When Fe13Sn3 [Pm-3m, #221] (external pressure of 5 GPa) is calculated with MACE-MPA-0 (machine-learned potential), the atomic volume is 12.9 Å³ per atom.

When geikielite (MgTiO3) [R-3, #148] ((0001) biaxial strain, ε = +2%) is calculated with rigid-ion Morse (force field), the atomic volume is 10.9 Å³ per atom. Experiment gives unstrained MgTiO3 (R-3) a volume of 10.25 Å³/atom (diffraction).

We ran GGA-PBE on La2Ag4CaCd [P4/mmm] and found that its atomic volume is 25.3 Å³ per atom.

When W4SeTe7 [Pm] (-3% biaxial strain in the (001) plane) is calculated with LDA, the atomic volume is 23.3 Å³ per atom.

We ran GGA-PBEsol on Na6ZnSn2 [C2/m, #12] ((010) biaxial strain, ε = -1.6%) and found that its atomic volume is 26.8 Å³ per atom. In experiments on unstrained Na6ZnSn2 (C2/m), the volume is 28.26 Å³/atom (293 K, diffraction).

We ran PW91 on B2 YRh and found that its atomic volume is 20.1 Å³ per atom. In experiments on YRh (Pm-3m), the volume is 19.77 Å³/atom (diffraction).

When Sr2TiPbO6 [P4/mmm, #123] (external pressure of 1.5 GPa) is calculated with GGA-PBE, the atomic volume is 13.8 Å³ per atom.

We ran PBE+D3(BJ) on ScNbPS2 [R3m, #160] ((0001) biaxial strain, ε = -1.5%) and found that its atomic volume is 18.2 Å³ per atom.

When InSc3O6 [Pm, #6] (external pressure of 4 GPa) is calculated with rev-vdW-DF2, the atomic volume is 12.4 Å³ per atom.

We ran EAM (force field) on CuZr [Cm, #8] ((100) biaxial strain, ε = -1%) (remark: doubtful: it relaxed to a cell whose proportions differ from the given one's by over 8%) and found that its atomic volume is 18.0 Å³ per atom.

We ran LDA on PbO-type FeTe and found that its atomic volume is 19.9 Å³ per atom. Experimentally, FeTe (P63/mmc) has a volume of 17.67 Å³/atom (diffraction).

We ran PET-MAD-S 1.6 (machine-learned potential) on ZrTi2Hf2N5 [R3m, #160] and found that its atomic volume is 10.9 Å³ per atom.

When Mo2SSe2Te [P2_1/m, #11] ((001) biaxial strain, ε = +1.2%) is calculated with PET-OMAD-S+D3(BJ) (machine-learned potential), the atomic volume is 19.5 Å³ per atom.

When CdFe2O4 [I4_1/amd, #141] is calculated with GGA-PBEsol, the atomic volume is 11.6 Å³ per atom.

When SiGe [P3m1, #156] is calculated with GFN1-xTB (tight binding), the atomic volume is 23.1 Å³ per atom.

When InGaPAs [R3m, #160] ((0001) biaxial strain, ε = +1.5%) is calculated with LDA, the atomic volume is 24.3 Å³ per atom.

When YScInN3 [Imm2, #44] is calculated with SevenNet-l3i5+D3(BJ) (machine-learned potential), the atomic volume is 12.9 Å³ per atom.

We ran PET-OMat-S (machine-learned potential) on HgCdSeTe [Pm, #6] and found that its atomic volume is 33.5 Å³ per atom.

We ran SevenNet-l3i5 (machine-learned potential) on Na4PNF2 [P3m1] (at 6 GPa) and found that its atomic volume is 14.2 Å³ per atom.

When WReS3Se [P3m1, #156] is calculated with PBE+D3(BJ), the atomic volume is 18.0 Å³ per atom.

When CaCr2GeO6 [Cc, #9] is calculated with PBE+U, the atomic volume is 11.5 Å³ per atom.

We ran LDA on SnPbSeTe [P4/mmm, #123] (uniaxially strained by +1.5% along [001]) and found that its atomic volume is 29.5 Å³ per atom.

We ran GGA-PBE on Tm3Fe11B4 [P6/mmm, #191] and found that its atomic volume is 12.1 Å³ per atom.

We ran PET-MAD-S 1.6+D3(BJ) (machine-learned potential) on AlSb and found that its atomic volume is 29.1 Å³ per atom. Measurements on it find a volume of 28.86 Å³/atom (diffraction).